DFT results

Ni4TiGeO8 (F-43m) ((111) in-plane biaxial strain of +0.75%) was studied in rigid-ion Morse (force field), where its volume equals 10.5 Å³/atom. ordered Sn1.5Ge0.5C (P3m1) was studied in PBE, where its volume equals 20.4 Å³/atom. ReMoO6 (rhenium molybdenum oxide) (P2_1/m) was studied in PET-OMAD-S (machine-learned potential) (remark: doubtful), where its volume equals 13.4 Å³/atom. Within PBEsol, Hg2ZnSe3 (I-4m2) is found to have a volume of 26.7 Å³/atom. Zn4Se3Te (Cm) was studied in SevenNet-0 (machine-learned potential), where its volume equals 25.1 Å³/atom. BiPO4 (I4_1/amd) was studied in PET-OMAD-S (machine-learned potential), where its volume equals 13.1 Å³/atom. As measured, BiPO4 (P21/m) has a volume of 13.44 Å³/atom (diffraction). WMoO5 (tungsten molybdenum oxide) (Amm2) ((001) in-plane biaxial strain of +2.4%) was studied in LDA, where its volume equals 13.3 Å³/atom. Within revPBE, WP (tungsten phosphide) (P-6m2) is found to have a volume of 14.8 Å³/atom. When WP (Pnma) is measured, the volume is 14.39 Å³/atom (diffraction).